Calculated properties

Pr4TmPb3Ge (Cmc21), (100) surface; r2SCAN; work function: 4.41 eV
calcite-type AlBO₃; r2SCAN (remark: without LO-TO splitting); top optical phonon: 1265 cm-1
Cu₃O₄ (P2₁/c), temperature: 300; Boltzmann equation in PET-MAD, on a structure that the potential relaxed and DFT didn't; mean lattice thermal conductivity at 300 K by the Boltzmann equation in a learned potential: 32.09 W/(m K); lattice thermal conductivity in its best direction at 300 K by the Boltzmann equation in a learned potential: 40.39 W/(m K); lattice thermal conductivity in its worst direction at 300 K by the Boltzmann equation in a learned potential: 18.17 W/(m K); ratio of the best direction's lattice thermal conductivity to the worst's at 300 K by the Boltzmann equation in a learned potential: 2.22; mean lattice thermal conductivity with one isotope of each element at 300 K by the Boltzmann equation in a learned potential: 33.31 W/(m K); mean width of the phonons, as a share of their frequency, at 300 K by the Boltzmann equation in a learned potential: 0.54 %
Li6RhH8 (Fm-3m); PBEsol; net moment: 0.00 μB/atom
RuC (F-43m); r2SCAN+rVV10; bulk modulus: 281 GPa
PtS₂ (R-3m); r2SCAN+D4; bulk modulus: 46 GPa
CuKS₂ (Cmcm); r2SCANh; volume: 29.2 Å³/atom
Ge₄Se₃S (R3m); HSE06; theoretical least direct gap: 0.72 eV
PtBe₃Te₄ (P4₂/mmc), temperature: 300; r2SCAN+rVV10; lattice thermal conductivity along c at 300 K by the Boltzmann equation in r2SCAN: 7.93 W/(m K)
Al₂ZnGeN₄ (I-42m); HISS; theoretical band gap by HISS: 5.15 eV; theoretical excess of the least direct gap over the band gap by HISS: 0.00 eV
SiO₂ (I-43m); r2SCAN; energy of formation: -3.01 eV/atom; vs lab value: SiO2 (low-temperature quartz, P3121): formation enthalpy -911.5 kJ/mol, or -3.149 eV/atom (298 K)
TaTi₇ (P-6m2); r2SCAN; energy of formation: 0.06 eV/atom
Cd₄SiAs₄ (P-42₁c), (110) slab; r2SCAN+rVV10; ionization energy: 5.01 eV
PoTe (P2), (201) slab; r2SCAN+rVV10; surface energy: 0.34 J/m2
Cd₃MgGe₂Te₃Se₃ (R3m); DD-RSH-CAM with spin-orbit coupling; theoretical excess of the least direct gap over the band gap by DD-RSH-CAM: 0.16 eV
MgTa9MoGa (P3c1); r2SCAN; theoretical band gap: 0.00 eV
YB₁₂ (Fm-3m); anisotropic Eliashberg theory in r2SCAN; superconducting temperature by anisotropic Eliashberg theory in r2SCAN: 0.0 K; vs lab value: superconducting temperature 4.7 K
Al₂CdSiN₄ (Pnma); r2SCAN+rVV10; net moment: 0.00 μB/atom
Zr₄O₅N₂ (Fmm2); r2SCAN; density: 5.91 g/cm³; energy above competing phases: 36 meV/atom; cohesive energy: 7.33 eV/atom
InNaSb₃As (Pnma), temperature: 300; Boltzmann equation in r2SCAN; mean lattice thermal conductivity at 300 K by the Boltzmann equation in r2SCAN: 0.84 W/(m K); lattice thermal conductivity in its worst direction at 300 K by the Boltzmann equation in r2SCAN: 0.41 W/(m K); ratio of the best direction's lattice thermal conductivity to the worst's at 300 K by the Boltzmann equation in r2SCAN: 4.19; mean width of the phonons, as a share of their frequency, at 300 K by the Boltzmann equation in r2SCAN: 4.66 %; share of the lattice thermal conductivity that is tunnelling between modes at 300 K by the Boltzmann equation in r2SCAN: 13.93 %
AgMg2InSe4 (Cm); phonons at Γ and the response to a field (r2SCAN+rVV10); static permittivity, as AMSET was given it: 9.0; polar phonon's effective energy: 24 meV
Hg₃Zr (Pm-3m); r2SCAN; energy of formation: -0.12 eV/atom
AlAuTe₂ (I-42d); r2SCAN; net moment: 0.00 μB/atom
Ga₄Ge₃SiO₈N₄ (P2); r2SCAN; net moment: 0.00 μB/atom
TiPbO₃ (P6₃mc); r2SCANh; theoretical band gap: 3.30 eV
NbSI₂ (P1); r2SCAN+rVV10, an upper bound; depth of the polar well: 3.2 meV per atom; barrier to reversing the polarisation: 23.9 meV per atom
VKO₃ (C2/c); r2SCAN+rVV10; volume: 18.4 Å³/atom; vs lab value: VKO3 (Pbcm): volume 15.87 Å³/atom (diffraction)
Ge₂SeS (Pmc2₁); r2SCAN; density-of-states mass of the electrons: 0.73 mₑ; density-of-states mass of the holes: 1.18 mₑ; electrons' least distance to the next band, among the states near their edge: 1.17 eV; electron mass in the lightest direction: 0.09 mₑ; electron mass in the heaviest direction: 2.13 mₑ; distance from the electrons' edge to the other spin's: 0.00 eV
MgZn4InAlO8 (P2/m); r2SCAN; energy of formation: -2.12 eV/atom
Cr3Si-type Nb₃Sb; PBEsol; bulk modulus: 187 GPa
Mo₂I (P-3m1); r2SCAN; net moment: 0.00 μB/atom
Al₂ScN₃ (Pmn2₁); r2SCAN; electronic permittivity: 5.40; lowest optical vibration at Γ: 125 cm⁻¹; highest vibration at Γ, with the longitudinal shift: 929 cm⁻¹; mean frequency of the polar vibrations: 374 cm⁻¹